Task: estimate the DFT-PBE result for ErTlSeTe (R3m, No. 160).
Answer: mean Fermi velocity 0.826 10⁵ m/s and largest spin moment on one atom 2.611 μB

Task: estimate the PW91 result for HfN (P63/mmc, No. 194) (remark: doubtful).
Answer: mean Fermi velocity 5.102 10⁵ m/s

Q: What does AM05 give for Ag3Pd (Pm-3m, No. 221)?
A: The mean Fermi velocity is 8.797 10⁵ m/s.

Task: estimate the DFT-PBEsol result for InGaNSb (P3m1, No. 156) (remark: doubtful).
Answer: mean Fermi velocity 3.923 10⁵ m/s

Q: What does vdW-DF-C09 give for hcp Ir (remark: doubtful)?
A: The mean Fermi velocity is 5.340 10⁵ m/s.

Task: estimate the DFT-PBEsol result for TiRuNiGa (P4mm, No. 99) (remark: doubtful).
Answer: mean Fermi velocity 3.592 10⁵ m/s

Q: What does DFT-PBEsol give for hcp Cd?
A: The mean Fermi velocity is 13.65 10⁵ m/s.

Task: estimate the DFT-r2SCAN result for CrB-type CaSi (Cmcm, No. 63) (remark: doubtful).
Answer: mean Fermi velocity 3.671 10⁵ m/s

Task: estimate the DFT-PBEsol result for ordered TiSi0.5Ge0.5 (P-6m2, No. 187).
Answer: mean Fermi velocity 3.056 10⁵ m/s

Task: estimate the DFT-PBEsol result for Li2CaSi (P4/mmm).
Answer: mean Fermi velocity 3.688 10⁵ m/s

Task: estimate the DFT-PBEsol result for Co3Fe (Pm-3m, No. 221).
Answer: mean Fermi velocity 3.209 10⁵ m/s, spin polarisation near the Fermi level -66.38 % and largest spin moment on one atom 2.575 μB

Q: What does revPBE give for InGaNAs (P3m1) (remark: doubtful)?
A: The mean Fermi velocity is 3.336 10⁵ m/s.

Task: estimate the revPBE result for double hexagonal close-packed La (remark: doubtful).
Answer: mean Fermi velocity 2.316 10⁵ m/s

Task: estimate the AM05 result for AuAg (P-6m2).
Answer: mean Fermi velocity 12.46 10⁵ m/s

Q: What does SCAN give for GaAl2 (I4/mmm, No. 139) (remark: doubtful)?
A: The mean Fermi velocity is 12.31 10⁵ m/s.

Task: estimate the DFT-PBE result for beta-PdCu.
Answer: mean Fermi velocity 3.742 10⁵ m/s

Task: estimate the DFT (LDA) result for CoFe (Pm-3m) (remark: doubtful).
Answer: mean Fermi velocity 3.099 10⁵ m/s

Q: What does DFT-PBE give for TaNbCTe (Imm2, No. 44)?
A: The mean Fermi velocity is 3.603 10⁵ m/s, the shear modulus (Hill average) is 89.46 GPa, the Young's modulus (Hill average) is 223.8 GPa, the Poisson's ratio (Hill average) is 0.251, the longitudinal speed of sound in a polycrystal is 5.097 km/s and the transverse speed of sound in a polycrystal is 2.941 km/s.

Q: What does DFT-PBE give for 1T-PtTe2 (remark: doubtful)?
A: The mean Fermi velocity is 5.348 10⁵ m/s.

Task: estimate the DFT (LDA) result for base-centered orthorhombic (BCO) NiTi (remark: doubtful).
Answer: mean Fermi velocity 2.039 10⁵ m/s

Task: estimate the vdW-DF result for MoSiC2 (P3m1, No. 156).
Answer: mean Fermi velocity 3.539 10⁵ m/s

Task: estimate the DFT-PBEsol result for WMoN2 (P3m1) (remark: doubtful).
Answer: mean Fermi velocity 3.684 10⁵ m/s

Q: What does DFT-r2SCAN give for AlNbN2 (R-3m, No. 166) (remark: doubtful)?
A: The mean Fermi velocity is 4.896 10⁵ m/s.

Task: estimate the DFT-PBEsol result for AuAlSn2 (P-3m1) (remark: doubtful).
Answer: mean Fermi velocity 7.341 10⁵ m/s

Q: What does DFT-PBEsol give for TaW2 (P-3m1) (remark: doubtful)?
A: The mean Fermi velocity is 7.272 10⁵ m/s.

Task: estimate the DFT-PBE result for BaSi (Cmcm) (remark: doubtful).
Answer: mean Fermi velocity 3.090 10⁵ m/s

Q: What does DFT-PBE give for Co2FeSi (Fm-3m)?
A: The mean Fermi velocity is 2.856 10⁵ m/s and the largest spin moment on one atom is 2.766 μB.
Experimentally, it has an ordered moment of 2.6 μB (L2_1 full Heusler, for Fe, 300 K, XMCD at L2).

Q: What does DFT-PBE give for PdCd3 (Pm-3m, No. 221)?
A: The mean Fermi velocity is 11.68 10⁵ m/s.

Task: estimate the DFT-PBEsol result for CsCl-type MgPd (Pm-3m) (remark: doubtful).
Answer: mean Fermi velocity 8.235 10⁵ m/s

Q: What does DFT-r2SCAN give for face-centered cubic Pd?
A: The mean Fermi velocity is 2.977 10⁵ m/s.

Q: What does DFT (LDA) give for CuPbO2 (P4mm, No. 99)?
A: The mean Fermi velocity is 4.753 10⁵ m/s.

Task: estimate the DFT-PBE result for TaRu2Al (P4/mmm, No. 123).
Answer: mean Fermi velocity 4.469 10⁵ m/s, shear modulus (Hill average) 119.6 GPa, Young's modulus (Hill average) 305.7 GPa, elastic constant C11 392.6 GPa, elastic constant C12 149.4 GPa and elastic constant C13 140.8 GPa